DFT results

1. silver indium gallium telluride (Ag2InGaTe4) (I-42m), (100) face, thickness t = 9.4 Å: HSE06 calculated smallest direct gap 1.277 eV; vs measured: AgGa0.5In0.5Te2 (alloy, I-42d): band gap 1.16 eV (film, 295 K, optical absorption edge)
2. rhodium niobium oxide (RhNbO4) (P2/c), (010) face, thickness t = 5.7 Å: r2SCAN ionisation energy 7.0 eV
3. indium aluminum selenide (InAlSe3), neutral v_Se (next to 1 Al) in a sheet, cell size N_atoms = 45: HISS (remark: doubtful) electron affinity (EA) 4.4 eV
4. palladium nickel sulfide (PdNi2S4) (I4_1/amd), Mn_Ni, 1 of 8 replaced: AM05 D(E) averaged from about 0.4 eV below to about 0.4 eV above E_F 0.541 states/eV per atom, spin polarisation in the vicinity of the Fermi level -8.03 %, cell spin magnetic moment 1.827 μB, largest atomic spin magnetic moment 1.988 μB